Simulation summary

- ordered Mg0.6Zn0.4O (space group R-3m, no. 166), under 8 GPa: PBE hole eff. mass (directional harmonic avg.) 1.183 m₀
- VTaCSi (space group R3m): LAK DOS near E_F (about ±0.2 eV) 0.869 states/eV per atom, Fermi-surface average of v_F 3.602 10⁵ m/s
- tetragonal OPt: PBEsol lowest ω_opt(Γ) (< 0 if imaginary) 133.5 1/cm
- GaN (space group P6_3/mmc, no. 194): rev-vdW-DF2 calculated band gap 1.32 eV; vs measured: GaN (P63mc): band gap 3.39 eV (300 K)
- As3Ga5N2 (space group C2, no. 5): PBEsol minimum first-shell distance around N 1.973 Å, first-shell N bond distance (max.) 2.028 Å
- AlRh2Ti (space group P4/mmm, no. 123): PBE calculated band gap 0.00 eV
- Ga4SeS3 (space group P3m1): PBE+D3(BJ) hole eff. mass (directional harmonic avg.) 0.360 m₀
- O8PbSiSn2 (space group P2, no. 3): r2SCAN density 7.461 g/cm3, average nearest-neighbor distance ⟨d_NN⟩ 1.905 Å, unit-cell edge length a 4.615 Å, unit-cell parameter b 5.656 Å, cell parameter along the c axis 5.123 Å, conventional-cell β 91.01 deg
- ordered Ba0.5Sr0.5HfO3 (space group P4/mmm, no. 123), (001)-plane biaxial strain: -1%: PBE (remark: doubtful) hole eff. mass (directional harmonic avg.) 1.260 m₀, E_strain 3.667 meV per atom
- Co9NbTa2 (space group R3m, no. 160): PBEsol DOS near E_F (about ±0.4 eV) 1.079 states/eV per atom
- wurtzite InP (space group P6_3mc, no. 186): WC calculated minimum direct energy gap 0.402 eV; vs measured: InP (P63mc): band gap 1.42 eV (nanostructure, 300 K, photoluminescence)
- ZnSnH6 (space group R-3m), at 20 GPa: PBE DOS near E_F (about ±0.2 eV) 0.151 states/eV per atom
- rocksalt INa, under 1 GPa: LDA mean atomic volume 29.3 Å³/atom; vs measured: INa (Fm-3m) at ambient pressure: volume 33.90 Å³/atom (diffraction)
- In3LuMgTl3 (space group P-4m2, no. 115), (001)-plane biaxial strain: +1%: r2SCAN DOS near E_F (about ±0.2 eV) 0.499 states/eV per atom
- AgNiAsCl (space group R3m): PBEsol mean atomic volume 17.4 Å³/atom
- WMo3Te8 (space group Imm2), at 3 GPa: HSEsol calculated minimum direct energy gap 1.294 eV
- SiSn (space group P63/mmc): PBE mean atomic volume 23.3 Å³/atom
- AlN2Nb (space group P-6, no. 174): PBE DOS near E_F (about ±0.4 eV) 0.220 states/eV per atom
- FeSbTi (space group F-43m, no. 216): PBEsol ΔE_f -0.42 eV per atom
- FeNi (space group Pm-3m, no. 221): PBE magnetic moment per atom 1.77 Bohr magnetons per atom; vs measured: Fe0.5Ni0.5 (alloy, Fm-3m): saturation moment per atom 1.65 μB (magnetisation)
- ordered Zr0.5Ti0.5N (space group R-3m, no. 166), (0001)-plane biaxial strain: -1.6%: PBEsol strain perpendicular to the (0001) plane 1.395 %
- ordered Hf0.5Zr0.25Ti0.25O2 (space group I-42m, no. 121), -0.8% [100] uniaxial strain: PBE hole eff. mass (directional harmonic avg.) 1.691 m₀, E_strain 0.460 meV per atom, tension-positive uniaxial stress -1.627 GPa
- MnSb2Sr (space group I-4m2, no. 119), under 8 GPa: r2SCAN unit-cell edge length a 4.261 Å, cell parameter along the c axis 21.66 Å, density 6.521 g/cm3, average nearest-neighbor distance ⟨d_NN⟩ 2.913 Å, ⟨d⟩ from the Sr site to its 12 NNs 3.388 Å
- Li3OCl (space group Pm-3m), +1.5% biaxial strain in the (111) plane: r2SCAN E_strain 2.025 meV per atom, average in-plane stress (tensile positive) 1.930 GPa